DFT results

| Formula | Symmetry | Case | Functional | Remark | Result | measured |
|---|---|---|---|---|---|---|
| pyrite-type palladium diselenide | - | Ge substitutional on Pd (Ge$_{\mathrm{Pd}}$), 1 out of 8 | hybrid DFT (HSE06) | - | energy of substitution 1.1 eV | - |
| V3Ru | Fm-3m | (110) surface, 4.2 Å film | r²SCAN+SOC | doubtful | density of electronic states g(E) within roughly 0.2 eV on either side of the Fermi level 0.953 states/eV per atom | - |
| Ga$_8$SSe$_4$Te$_3$ | Pm | neutral Te-site vacancy (V$_{\mathrm{Te}}$) (site 3 of 3), 32-atom supercell, referenced to the pure elements | r²SCAN+rVV10 | - | formation enthalpy 2.7 eV | - |
| AgCF$_3$O$_3$S | R-3 | - | rev-vdW-DF2 | - | enthalpy of formation -1.3 eV per atom | - |
| NiRuSi$_2$Ta$_2$ | R3m | neutral Ta-site vacancy (V$_{\mathrm{Ta}}$) (next to 1 Ni and 3 Ru), 24-atom simulation cell | DFT-PBEsol | doubtful: the moment doesn't fit the electron count, so bands are partly filled on this k-mesh | calculated maximum gap around the Fermi energy 0.330 eV; calculated E$_{LUMO}$ − E$_{HOMO}$ 0.000 eV | - |
| HfPbS$_4$Tl$_2$ | C2/c | - | DFT (r2SCAN) | - | lattice constant a 15.58 Å; cell length b 8.280 Å; c-axis lattice parameter 6.775 Å | a = 15.47, b = 8.226, c = 6.71 Å (on the paper's own axes) |
| CoAsS | P213 | - | DFT-PBEsol | - | strong-absorption onset (α = 10 μm⁻¹) 1.347 eV; reflectance at 589 nm 54.26 %; optical constant n at 589 nm 5.092; imaginary part of the refractive index at 589 nm 2.723; optical constant n at 193 nm 1.194; imaginary part of the refractive index at 193 nm 2.040 | - |
| Co$_4$CuTi$_3$ | R-3m | - | optB88-vdW | - | density of electronic states g(E) within roughly 0.4 eV on either side of the Fermi level 0.805 states/eV per atom | - |